Simulation summary

We ran DFT (r2SCAN) on Br3CuFr4 [Cmmm] and found that its median optical transition energy E_med is 7.547 eV.
We ran PET-MAD-S 1.6 (machine-learned potential) on C2Mo3 [P4/mbm] and found that its atomic volume is 10.9 Å³ per atom.
We ran r2SCAN+D3(BJ)-ATM on CrB-type BMo (-1.6% uniaxial strain along [010]) and found that its atomic volume is 10.2 Å³ per atom. In experiments on unstrained BMo (I41/amd), the volume is 10.23 Å³/atom (diffraction).
When Au2GaLaO4 [C2/m] is calculated with optPBE-vdW, the formation energy is -1.73 eV/atom.
We ran MN12-SX on MgTaIr2 [Fm-3m] and found that its density of states within about 0.2 eV of the Fermi energy is 0.640 states/eV per atom and its mean Fermi speed is 5.463 10⁵ m/s.
When Mo2SeTe7W2 [Cm] (-1% biaxial strain in the (100) plane) is calculated with rev-vdW-DF2, the atomic volume is 24.5 Å³ per atom.
When MgNi2O3 [Cmmm] is calculated with DFT (PBEsol), the calculated VBM–CBM gap is 0.00 eV.
When Pb2S3Zn [Immm] is calculated with LAK (remark: doubtful), the harmonic average of the effective mass of holes over crystal directions is 0.331 m_e.
We ran MACE-MPA-0 (machine-learned potential) on YCo2In [P63/mmc] and found that its atomic volume is 17.9 Å³ per atom.
When L11 PtCu [R-3m] (-1% uniaxial strain along [11-20]) is calculated with DFT (r2SCAN), the atomic volume is 13.6 Å³ per atom.
When C14H12O8S4 [P-1] (+2% biaxial strain in the (001) plane, other dimensions held) is calculated with r2SCAN+D3(BJ) (remark: doubtful), the electron effective mass is 3.27 m_e.
We ran DFT (LDA) on C8H20Cu2I2N4S4 [P-1] and found that its calculated direct band gap is 2.082 eV.
When Ag5Au2 [I4/mmm] is calculated with DFT (PBEsol) (remark: without LO-TO splitting), the highest Γ-point phonon frequency is 175 cm-1.
When Hf2Al2C3 [C2/m] is calculated with DFT (r2SCAN), the atomic volume is 12.6 Å³ per atom.
We ran DFT (PBEsol) on Pd2Si2TiZr [P-4m2] and found that its lowest zone-center optical phonon frequency (negative if imaginary) is 125.6 cm-1.
We ran vdW-DF-C09 on MgNi4Ti3 [R-3m] and found that its density of states within about 0.2 eV of the Fermi energy is 0.948 states/eV per atom.